Computed values

According to Boltzmann equation in the hybrid HSE06, with O's mass set to 4, tetragonal rutile tin dioxide (temperature: 300, mass of: O, mass: 4.0) has an average κL at 300 K (HSE06 BTE, one element's mass modified) of 89.36 W/(m K), a lattice thermal conductivity along the most conductive direction at 300 K from the Boltzmann transport equation (HSE06, atomic mass of one element changed) of 111.37 W/(m K), a smallest principal value of the HSE06 BTE lattice thermal conductivity tensor at 300 K with the mass of one element artificially altered of 78.36 W/(m K), a HSE06 BTE anisotropy factor of κ_lat (max/min over directions) at T = 300 K with the mass of one atomic species changed of 1.42, an average isotopically pure lattice thermal conductivity at 300 K (BTE, HSE06, atomic mass of one element changed) of 104.80 W/(m K) and an average fractional linewidth Γ/ω at T = 300 K from the HSE06 phonon BTE with a fictitious mass for one atomic species of 0.42 %.
At the GGA-PBEsol level, Ba5Tl3 (space group P6_3/mcm, hexagonal) shows a crystal density of 6.42 g/cc, an energy relative to the most stable decomposition products of 57 meV per atom and a DOS(EF) of 1.05 per eV per atom.
At the r²SCAN level, LiAl2TaN4 (space group Pmn2_1, orthorhombic) shows an electronic part of the relative permittivity (εel) of 4.89, a frequency of the lowest-lying optic mode at the zone centre of 136 1/cm and a highest Γ-point phonon frequency including LO–TO splitting of 926 1/cm.
According to r²SCAN, ordered ScIrGe0.5Si0.5 (space group Pmc2_1, orthorhombic) has a ΔHf of -1.14 eV atom⁻¹.
According to r2SCAN+rVV10, BaSr2PbTe4 (space group Pmmm, orthorhombic) has a ΔHf of -1.65 eV atom⁻¹.
At the r²SCAN level, SnGe2Se3 (space group P3m1) (carriers: electrons, per-atom: 0.05) shows a r2SCAN superconducting transition temperature at a doping of 0.05 electrons per atom of 3.5 K, a superconducting critical temperature Tc at an electron doping of 0.05 per atom (anisotropic theory, r2SCAN) of 3.7 K, an EPC constant λ at an n-type doping level of 0.05 electrons/atom (r2SCAN) of 0.80 and a logarithmic average phonon frequency ω_log at a doping of 0.05 electrons per atom in r2SCAN of 6.6 meV.
At the r²SCAN level, the (10-14) Mg2ZrTa2O9 surface (space group R-3c, rhombohedral) shows a valence band maximum below the vacuum level of 6.92 eV.
According to r²SCAN, the (211) ScGe3 surface (space group Pm-3m, cubic) has a surface formation energy of 0.50 J m-2.
According to r2SCAN+D4, C16H20B2N2 (space group P-1) has a crystal density of 1.17 g/cc and an energy relative to the most stable decomposition products of 307 meV per atom.
According to r2SCAN+U, K2BaNiO3 (space group P4/mmm, tetragonal) has a crystal density of 3.85 g/cc and an energy relative to the most stable decomposition products of 28 meV per atom.
According to r²SCAN, Pt2Au4Zn (space group I4/mmm, tetragonal) has a vF (rms) of 10.87 10⁵ m/s, a plasma frequency ωp along a of 7.50 eV, a b-axis plasma frequency of 7.50 eV and an ωp,c of 7.86 eV.
According to r²SCAN, Sr3BiGaHf4Ge3O20 (space group C2, monoclinic) has a crystal density of 6.68 g/cc, an energy relative to the most stable decomposition products of 17 meV per atom and a cohesive energy of 6.13 eV atom⁻¹.
At the r2SCAN+rVV10 level, Sc4As3Te (space group Cmmm, orthorhombic) shows a shear modulus G of 60 GPa and a modulus of elasticity of 146 GPa.
At the Meep, on r2SCAN level, TaNbMoSi6 (space group P2) shows a wire-grid polarizer extinction ratio at 365 nm of 60.9 dB and a wire grid polarizer transmission (365 nm) of 58 %.
At the r²SCAN level, NaCaAg4 (space group F-43m, cubic) shows a net magnetization of 0.00 Bohr magnetons per atom.
At the r2SCAN+U level, CaV2O4 (space group P-1) shows a max. atomic moment of 1.49 Bohr magnetons, a saturation magnetisation μ_0M_s of 0.00 T and an energy by which FM order is favored over the best competing order of -29 meV per magnetic atom. In the lab, CaV2O4 (antiferromagnetic low-temperature phase, P21/c) shows an ordered moment of 1.06 μB (for V, neutron powder diffraction).
At the HSE level, KUS3 (space group Cmcm, orthorhombic) shows a calculated min. direct gap of 2.05 eV and a calculated Eg (with SOC) of 1.77 eV.
According to r2SCAN+rVV10, Cd2GeTe4 (space group I-4, tetragonal) has a cell volume per atom of 32.8 Å³ per atom.
At the r2SCAN, intrinsic part, bands filled at 300 K level, Bi13Sb2 (space group P-3m1, trigonal) shows a SHC for spin along the spin-current direction (r2SCAN) of 160 ħ/e S/cm and a spin-Hall conductivity (SHC) at the r²SCAN level of 805 ħ/e S/cm.
At the r²SCAN level, PdAu2Be3 (space group Cmcm, orthorhombic) shows a calculated bandgap energy of 0.00 eV.
At the r²SCAN level, TiV2B2N (space group Pmmn) shows a shear modulus G of 228 GPa and a modulus of elasticity of 540 GPa.
At the a learned potential, harmonic, on a structure that the potential relaxed and DFT didn't level, Na2CuZrO4 (space group C2/m, monoclinic) shows a frequency of the softest zone-centre optic mode with a machine-learning interatomic potential (negative when imaginary) of 138 1/cm, a highest Γ-point phonon frequency without LO-TO splitting (machine-learning potential) of 619 1/cm, a lowest phonon frequency at cell-doubling wavevectors from a machine-learning potential (negative if imaginary) of 68 1/cm, a most negative phonon frequency (MLIP, 0 if no imaginary modes) of 0 1/cm, a maximum phonon frequency (machine-learning potential) of 677 1/cm and an average vibrational frequency calculated with a machine-learned force field of 313 1/cm.
According to HSE, ordered Ge0.25Si0.75C (space group I-42m, tetragonal) (temperature: 300) has a lattice thermal conductivity (LTC) along the highest-LTC direction, HSE06-BTE, 300 K of 196.48 W/(m K), a directionally averaged lattice thermal conductivity κL of the isotopically pure crystal at 300 K from the HSE06 phonon BTE of 247.59 W/(m K), a four-phonon scattering fraction for heat-carrying phonons at 300 K (BTE, HSE06) of 1.0 %, a HSE06 BTE mean free path Λ50 at 50% thermal conductivity accumulation at 300 K of 741.5 nm, an a-axis lattice thermal conductivity at 300 K (BTE, HSE06) of 196.48 W/(m K) and a bb component of the lattice thermal conductivity tensor at 300 K (BTE with HSE06 force constants) of 196.48 W/(m K).
At the r²SCAN level, Ca2HfTaO6 (space group P2_1/c, monoclinic) shows a shear modulus G of 73 GPa and a modulus of elasticity of 193 GPa.